Computed values

With HSE06, we obtain for Cs₂GeF₂Br₄ [I4/mmm] a cell volume per atom of 34.0 Å3/atom.

Calculations on CoPd₄Al₅ intermetallic [P4/mmm] with r²SCAN yield a cell volume per atom of 13.7 Å3/atom.

Calculations on Ag₃Al₅ intermetallic [P4/mmm] with PET-OMat-S (machine-learned potential) yield a cell volume per atom of 16.9 Å3/atom.

Calculations on silver copper sulfide (AgCuS) [Pnma] with r²SCAN+D3(BJ)-ATM yield a cell volume per atom of 17.4 Å3/atom. Experimentally, AgCuS (Pmc21) has a volume of 17.58 Å³/atom (13 K, diffraction).

Calculations on BaSrZnAl intermetallic [R3m] with MACE-MPA-0 (machine-learned potential) (remark: doubtful: it relaxed to a cell whose proportions differ from the given one's by over 8%) yield a cell volume per atom of 38.6 Å3/atom.

With MEAM (force field), we obtain for Pt₄Cu intermetallic [R3̄m] a cell volume per atom of 14.6 Å3/atom.

Calculations on Po₂As₂Se [C2/m] with PET-MAD-S 1.6+D3(BJ) (machine-learned potential) yield a cell volume per atom of 27.3 Å3/atom.

With rSCAN, we obtain for Fe₁₄CoNi intermetallic [I4/mmm] a cell volume per atom of 11.5 Å3/atom.

Calculations on Ba₂MgAu intermetallic [R3m] with r²SCAN yield a cell volume per atom of 43.0 Å3/atom.

Calculations on Sn₂ZnO₃ (tin zinc oxide) [Pmn2₁] with rVV10 yield a cell volume per atom of 19.4 Å3/atom.

Calculations on Ga₃AlP₃As [Pm] with PET-OMAD-S (machine-learned potential) yield a cell volume per atom of 20.8 Å3/atom.

Calculations on Hf₂Pt₂GaBi intermetallic [I4̄2d] with PBEsol yield a cell volume per atom of 20.7 Å3/atom.

Calculations on ThOsSi₃ (thorium osmium silicide) [I4mm] with SevenNet-l3i5 (machine-learned potential) yield a cell volume per atom of 18.1 Å3/atom.

Calculations on HgAl4Sb4Te [Cm] with PET-OMAD-S (machine-learned potential) yield a cell volume per atom of 30.1 Å3/atom.

With SevenNet-0 (machine-learned potential), we obtain for Ca₂Ag₂CuNi₇ intermetallic [Pm] a cell volume per atom of 14.4 Å3/atom.

Calculations on Pt₂CuIn intermetallic [P4/mmm] with PBEsol yield a cell volume per atom of 15.2 Å3/atom.

Calculations on nickel(II) sulfide (NiS) [P4₂/mmc] with PET-OMat-S (machine-learned potential) yield a cell volume per atom of 15.8 Å3/atom. In experiments on NiS (R3m), the volume is 14.02 Å³/atom (diffraction).

Calculations on Ba₄InO (barium indium oxide) [I4₁/a] with SevenNet-0 (machine-learned potential) yield a cell volume per atom of 47.5 Å3/atom.

Calculations on SrMg₅Ni₂ intermetallic [C2/m] with PBEsol yield a cell volume per atom of 21.3 Å3/atom.

With PET-OMat-S (machine-learned potential), we obtain for PtS [P42/mmc] a cell volume per atom of 19.0 Å3/atom. Experiment gives it a volume of 18.36 Å³/atom (diffraction).

Calculations on Sr₃CaAu₆Ag₂ intermetallic [F222] with r²SCAN yield a cell volume per atom of 24.9 Å3/atom.

Calculations on SrRuIrGa₂ intermetallic [I4̄m2] with r²SCAN yield a cell volume per atom of 19.2 Å3/atom.

With r²SCAN, we obtain for ZrTi3Au4In8 [I4/mmm] a cell volume per atom of 19.6 Å3/atom.

Calculations on HfMn5O6 [P-6] with HSE03 (remark: not the ground state) yield a cell volume per atom of 12.0 Å3/atom.